DFT results

ScCl3 in R-3 by optB88-vdW => formation energy -2.41 eV/atom [expt.: formation enthalpy = -918.8 kJ/mol (rhombohedral, 298 K)]
tetragonal platinum(II) sulfide by HSE06, corrected for spin-orbit coupling => formation energy -0.59 eV/atom [expt.: formation enthalpy = -81.6 kJ/mol (cooperite)]
full-Heusler Ru2TiSn by MACE-MPA-0 (a learned potential that was trained on PBE), at its own relaxed structure and not DFT's => volume 15.3 Å³/atom
lanthanum hafnate pyrochlore by HSE06 hybrid DFT => calculated least direct gap 5.95 eV
zinc-blende copper(I) iodide by DFT (PBE) => lattice constant a 6.075 Å [expt.: a = 6.04 Å (zincblende (B3), 298 K)]
cubic Ce1 Ir2 in Fd-3m by r²SCAN+rVV10 => lattice constant a 7.555 Å [expt.: a = 7.571 Å (C15 Cu2Mg type)]
ReB4 in P63/mmc by optB88-vdW => elastic constant C33 978 GPa, elastic constant C44 156 GPa, elastic constant C66 218 GPa
FeAl in Pm-3m by optB88-vdW => magnetic moment 0.33 μB/atom
rhombohedral praseodymium aluminate by DFT-LDA => bulk modulus 215 GPa
famatinite-type Cu3SbSe4 by DFT (PBEsol) => volume 22.1 Å³/atom [expt.: volume = 22.59 Å³/atom (diffraction)]
KNbO3 in Pm-3m by r2SCAN meta-GGA => calculated band gap 1.93 eV
rock-salt PbSe in Fm-3m, on the r2SCAN+rVV10 structure by r²SCAN+rVV10 with independent particles and r²SCAN+rVV10's gap (remark: at long wavelengths) => refractive index 4.21, birefringence 0.000 [expt.: refractive index = 4.6 (at 3000 nm)]
Ruddlesden-Popper Ba3Zr2S7 in P4_2/mnm by DFT (PBEsol) => lattice constant a 7.055 Å, lattice constant c 25.040 Å [expt.: a = 7.056, c = 25.371 Å (153 K, diffraction)]
rutile CrO2 in P42/mnm by optB86b-vdW => formation energy -2.09 eV/atom [expt.: formation enthalpy = -598 kJ/mol (298 K)]
orthorhombic Li1 Mg1 O4 V1 in Cmcm by RPBE (remark: of the electrons alone, at long wavelengths) => refractive index 1.87, birefringence 0.0234
dolomite calcium magnesium carbonate in R-3 by DFT (PBEsol) => isotropic shear modulus 45.2 GPa, isotropic Young's modulus 117 GPa, isotropic Poisson's ratio 0.295, elastic constant C11 202 GPa, elastic constant C12 70.1 GPa, elastic constant C13 60.4 GPa [expt.: shear modulus = 45 GPa (dolomite, isotropic polycrystalline average), Young's modulus = 116.6 GPa (dolomite), Poisson's ratio = 0.292 (trigonal, 298 K, Hill average of single-crystal stiffnesses, ultrasonic pulse), C11 = 205 GPa (dolomite, 298 K), C12 = 71 GPa (dolomite, 298 K), C13 = 57.4 GPa (ultrasonic)]